First-principles data

silver bismuth tungstate (C2/m) by r2SCAN -> mass density 8.39 g/cm3, energy relative to the most stable decomposition products -5 meV atom⁻¹, cohesive energy 5.54 eV atom⁻¹
NbZr3C4 (R-3m) by the RPA on formation and cohesion (on r²SCAN's orbitals) -> cohesive energy in the random-phase approximation 7.59 eV atom⁻¹
Ti5CaO11 (100) (P21/c) by r2SCAN -> surface energy σ 0.9 J m⁻²
Ni6NbHf (Pmm2) by r2SCAN -> volume per atom 12 Å³ per atom
Nb5HfC6 (C2/m), point defect F(i) by r2SCAN -> Δμ_tot of the cell upon incorporation of a single F atom 0.00 μB
AlZnPSe (R3m), point defect Co(Al) by the study of a defect (r²SCAN, against HSE06's band edges) -> ΔH_f of the defect at E_F = E_VBM + E_g/2 in its most favorable growth limit 1.51 eV
Pd5PbSe2 (I4/mmm) by r2SCAN -> bulk modulus B 36 GPa
AlNb4C2 (0001) (P63/mmc), slab: large by RPBE -> H adsorption energy (RPBE) -1.14 eV, adsorption energy of OH calculated with the RPBE functional -1.722 eV, RPBE adsorption energy of H relative to that of OH 0.58 eV
MgNiSi2O6 (C2/c) by HSE06 -> calculated energy gap 5.8 eV
double perovskite WCdSr2O6 (010) (P21/c) by r²SCAN+rVV10 -> E_vac − E_VBM 6.2 eV
AlInCdTe4 (I-4) by r²SCAN+rVV10 -> formation energy from the elements -0.5 eV atom⁻¹
SrPrCuSe3 (Pnma) by HSE06 (remark: 4f levels left out) -> calculated energy gap 1.8 eV
InZn2AgTe4 (I-42m) by r2SCAN -> γ_(001) for the most stable termination 0.337 J m⁻²
NbB3 (C2/c) by r2SCAN -> degree of elongation of the equilibrium particle shape 1.03, ECS flatness 1.683, fraction of the Wulff shape covered by the predominant {hkl} family 37 %, Wulff-averaged surface energy 2.07 J m⁻², ΔE_f (5 nm particle) -0.364 eV atom⁻¹, ECS sphericity 0.88
Si6O11(C4H10N2)(OH)2 (C2/c), gap: HSE06, wavelength: 589, thickness: 500 by r²SCAN with independent particles and HSE06's gap, where absorption reaches 1 per μm (remark: by direct transitions alone, 1.27 eV above the indirect gap) -> photon energy at which the absorption coefficient reaches 1 μm⁻¹ 6.62 eV
arsenopyrite-type RuSbS by HSE06 -> hole Fermi surface complexity factor (HSE06) 2.1, HSE06 hole effective mass along the lightest direction 0.42 m₀, m_h* in the heaviest direction (HSE06) 1.61 m₀, minimum vertical separation between the two highest valence bands near the VBM (HSE06) 0.05 eV, assured N_v*K* for holes (HSE06) 2.1, assured hole DOS mass m_dh calculated with the HSE06 hybrid functional 1.06 m₀
Rb2Se2S (101) (Cmc21) by r²SCAN+rVV10 -> surface energy σ 0.3 J m⁻²
InYBa2Te5 (Cmc21) by r²SCAN+rVV10 -> volume per atom 36 Å³ per atom [observed: volume 35.49 Å³/atom (153 K, diffraction)]
ZrCd8Ag16Si7S32 (Cm) by r²SCANh -> calculated band gap with SOC 2.22 eV, mass density 4.54 g/cm3, energy relative to the most stable decomposition products 12 meV atom⁻¹
Au4Cu5 (110) (I4/mmm) by r2SCAN (remark: on (110), O next to Cu, H to Au) -> dissociation barrier of adsorbed H2O (r2SCAN) 1.44 eV, ΔE‡_diss from H2O(g) (r²SCAN) 1.06 eV, r2SCAN transition-state energy for H2O dissociation 1.058 eV
CoFe4Ge2 (R-3m) by r2SCAN -> net magnetic moment μ 1.6 μB per atom
InY3O (Pm-3m) by r2SCAN -> formation energy from the elements -1.6 eV atom⁻¹
hafnium tungstate (C2/m) by r²SCAN, of the electrons alone, at long wavelengths (remark: relaxed again to a c axis 8% longer than its try's) -> double refraction 0.169, optical refractive index 1.913
GaSr2N (Pnma) by HSE06 -> mass density 4.40 g/cm3, energy relative to the most stable decomposition products 50 meV atom⁻¹
AgSbTeO6 (P-31c) by r2SCAN -> mass density 6.06 g/cm3, energy relative to the most stable decomposition products -23 meV atom⁻¹, cohesive energy 3.82 eV atom⁻¹
β-Gd2B4O9 by r²SCAN, with faces that a learned potential relaxed and DFT didn't -> nanoparticle formation energy ΔE_f at a size of 5 nm, using slab models relaxed only with a machine-learned interatomic potential -2.986 eV atom⁻¹
Zn2CaSb2 (10-11) (P-3m1) by r²SCAN+rVV10 -> surface energy σ 0.5 J m⁻²
Pt17BeO36 (P-3m1) by optB86b-vdW -> mass density 10.31 g/cm3, energy relative to the most stable decomposition products 92 meV atom⁻¹, DOS at E_F 0.35 per eV per atom
bismuth nickel manganese oxide (P21/c), point defect V(O)^× by r²SCAN+U -> change in total cell magnetization due to one vacancy 2 μB
Mg2HgTe3 (Cc) by HSE06 -> calculated energy gap 2.0 eV
magnesium metasilicate (10-1) (C2/c), atoms: as cut, against: GaN by band alignment (HSE06, as a correction to r²SCAN) -> ΔE_c relative to GaN (HSE06) -1.34 eV, E_v(GaN) − E_v at the HSE06 level 4.25 eV, lower of the HSE06 electron and hole injection barriers from GaN -1.34 eV
LiCd2InSe4 (Pmn21) by r2SCAN -> volume per atom 28 Å³ per atom